Simulation summary

rhombohedral ScIn2GaO6 (R3), under uniaxial strain of +2% in the [1-100] direction by HSE06 => theoretical smallest direct gap 4.160 eV
Ge4Si3 (R3m), -2.4% biaxial strain in the (0001) plane by BLYP => theoretical smallest direct gap 0.999 eV
W2S3Se, sheet, -1% uniaxial strain in its plane, at right angles to a shortest lattice vector by GFN1-xTB (tight binding) => theoretical smallest direct gap 2.212 eV
y-Y2Si2O7 by PBE => theoretical smallest direct gap 5.470 eV
monoclinic KNaH4N2 (Pm), under an applied pressure of 1.5 GPa by PW91 => theoretical smallest direct gap 2.020 eV
TiHfO4 (Cmmm) by WC => theoretical smallest direct gap 2.249 eV
Cs2Pb2Cl5Br (Cmmm) by PBE0@PBE => theoretical smallest direct gap 3.301 eV
trigonal GeBi2Sb2Te7 (P3m1), (0001)-plane biaxial strain: +1% by rev-vdW-DF2 => theoretical smallest direct gap 0.206 eV
rhombohedral Mn2PF (R-3m) by PBE => theoretical smallest direct gap 0.975 eV
rhombohedral Sb2Se2Te (R-3m), (0001)-plane biaxial strain: +2% by PBE0@PBE => theoretical smallest direct gap 0.821 eV
TlBiSe2 (R-3m), +2% biaxial strain in the (0001) plane, other dimensions held by r²SCAN+rVV10 => theoretical smallest direct gap 0.396 eV
cubic K2TaBiO6 (Fm-3m) by r²SCAN+D3(BJ)-ATM => theoretical smallest direct gap 1.245 eV
orthorhombic GePN3 (Amm2), using the SnPN3 cell parameters by PBE0@PBE => theoretical smallest direct gap 2.432 eV
tetragonal Ba3ZrSn2O9 (P4/mmm), under uniaxial strain of -0.5% in the [001] direction by HSE06@PBE => theoretical smallest direct gap 3.505 eV
GeSi4 (R3m), -2% uniaxial strain along [0001] by PW91 => theoretical smallest direct gap 0.947 eV
SnO (Pmn21), +1% uniaxial strain along [001] by PBE0@PBE => theoretical smallest direct gap 3.202 eV [experimental value: unstrained SnO (P4/nmm): smallest direct gap 2.5 eV]
tetragonal Sr2InNbO6 (P4/mmm) by HSE06@PBE => theoretical smallest direct gap 3.800 eV
tetragonal Hf3ZrO8 (P-42m), under biaxial strain of -2.25% in the (001) plane, other dimensions fixed by HSE06@PBE => theoretical smallest direct gap 6.564 eV
tetragonal BaPbHf2O6 (P4/mmm) by HSE06@PBE => theoretical smallest direct gap 4.952 eV
tetragonal Ca3H2I4 (I4/mmm), under an applied pressure of 3 GPa by PBE0@PBE => theoretical smallest direct gap 4.516 eV
orthorhombic NaLaZr2O6 (Imm2) by LAK => theoretical smallest direct gap 4.484 eV
tetragonal Ba2ScTaO6 (P4/mmm) by GW (G0W0 from PBE) => theoretical smallest direct gap 2.637 eV [experimental value: Ba2ScTaO6 (Fm-3m): band gap 4.66 eV (powder, diffuse reflectance)]
Bi4Se3Te3 (Pm) by HSE06 => theoretical smallest direct gap 1.098 eV
orthorhombic AlB3N4 (Imm2) by PBE0 => theoretical smallest direct gap 5.004 eV